| Compound | Symmetry | System | Method | Cell length a [Å] | Unit-cell edge length b [Å] | Lattice constant c [Å] | Density ρ [g/cm³] | Mean distance to the closest neighbouring atom [Å] | Smallest first-neighbour distance of zirconium [Å] | experiment |
|---|---|---|---|---|---|---|---|---|---|---|
| ZrNiGe | Pnma, #62 | +1% uniaxial strain along [010] | r2SCAN meta-GGA | 6.543 | 3.919 | 7.300 | 7.898 | 2.528 | 2.759 | ZrNiGe (Pnma): a = 6.553, b = 3.883, c = 7.36 Å (quoted from experiment, on the paper's own axes) |